{"formula": "Pb1 S1 Sn1 Te1", "sg": "No. 160", "xc": "SevenNet-l3i5 (machine-learned potential)", "formation energy [eV per atom]": -0.4}
{"formula": "ordered Sc2Mg0.5Zn0.5Ga", "sg": "No. 123", "xc": "r2SCAN", "formation energy [eV per atom]": -0.5}
{"formula": "LuInCl6", "sg": "C2/c", "xc": "r2SCAN+D3(BJ)", "remark": "doubtful: it includes the strain energy of another functional's geometry", "formation energy [eV per atom]": -2.0}
{"formula": "SnSe", "sg": "P63mc", "xc": "PBEsol", "formation energy [eV per atom]": -0.3, "measured": "SnSe (Pnma): formation enthalpy = -91 kJ/mol (298 K, thermochemical tables)"}
{"formula": "Au1 I4 Li3", "sg": "No. 38", "xc": "PBEsol", "formation energy [eV per atom]": -1.0}
{"formula": "ordered ZnSn0.75Si0.25As2", "sg": "No. 5", "xc": "r2SCAN", "formation energy [eV per atom]": -0.2}
{"formula": "Ce2 Fe1 Ru1 Si2", "sg": "No. 115", "xc": "mBEEF", "remark": "doubtful: it includes the strain energy of another functional's geometry", "formation energy [eV per atom]": -0.6}
{"formula": "As1 Be1 K4 P1", "sg": "No. 160", "xc": "PBEsol", "formation energy [eV per atom]": -0.4}
{"formula": "ordered Mg1.5Zn0.5Cu", "sg": "No. 65", "xc": "TM", "remark": "doubtful: it includes the strain energy of another functional's geometry", "formation energy [eV per atom]": 0.0}
{"formula": "Cs2MgH4", "sg": "I4/mmm", "xc": "PBEsol", "formation energy [eV per atom]": -0.3}
{"formula": "Pd2 Si1", "sg": "No. 225", "xc": "optB86b-vdW", "formation energy [eV per atom]": -0.6, "measured": "Pd2 Si1 (P-62m): formation enthalpy = -240.2 kJ/mol"}
{"formula": "Mg6 S5 Te1", "sg": "No. 146", "xc": "WC", "formation energy [eV per atom]": -1.3}
{"formula": "In3 N1 Si1", "sg": "No. 63", "xc": "PBEsol", "formation energy [eV per atom]": 0.3}
{"formula": "Pb3Nb2TiO9", "sg": "P-3m1", "xc": "r2SCAN", "formation energy [eV per atom]": -2.3}
{"formula": "ordered In0.5Ga0.5BSb2", "sg": "No. 1", "xc": "r2SCAN", "formation energy [eV per atom]": 0.3}
{"formula": "Ca2 Cu1", "sg": "No. 62", "xc": "r2SCAN", "formation energy [eV per atom]": 0.0}